DFT results

Within HSE06@PBE, an isolated sheet of 4H-CdI2 (1 layer) is found to have a theoretical direct gap E_g,dir of 3.552 eV. When CdI2 (P63mc) is measured, the smallest direct gap is 3.8 eV (at an unstated temperature, by optical reflectivity, on a single crystal). Within LDA+U, a N-on-O substitution (site 9 of 10) in monoclinic VNbTa2O10 [Pm] (5% N) is found to have a cell spin magnetic moment of 1.003 μB and a largest single-site spin moment (m_max) of 0.478 μB. trigonal GeSiCSn (11-20) [P3m1] (3.7 Å film) was studied in DFT-PBE (remark: doubtful: it includes the strain energy of another functional's geometry), where its surface energy γ equals 0.75 J/m^2. monoclinic IrTiSi2 [P2_1/m] was studied in PET-OMat-S (machine-learned potential) (remark: without LO-TO splitting), where its maximum zone-center phonon frequency (no LO-TO splitting) equals 419 cm^-1. VW2Si3Ge3 [Cm] was studied in DFT-PBEsol, where its ΔE_f equals -0.27 eV atom⁻¹. Within DFT-PBEsol, SiGe [Cm] is found to have a cell parameter a of 13.03 Å, a length of lattice vector b of 3.931 Å, a length of lattice vector c of 5.554 Å, a theoretical density of 3.900 g/cm3, a mean nearest-neighbor separation of 2.382 Å and a conventional-cell β of 115.2 °. Within PET-OMat-S (machine-learned potential), Sn2Ge2TeSe3 [Cm] is found to have a S-wave velocity of the polycrystalline material of 1.615 km/s and an elastic Debye temperature θ_D of 176.7 K. Within DFT-r2SCAN, the (010) surface of PdNiGe2 [Pmc21] (12.0 Å film) is found to have a mean nearest-neighbor separation of 2.400 Å, a vertical distance between the film's topmost and bottommost nuclei of 10.84 Å and a minimum nearest-neighbour distance of 2.343 Å.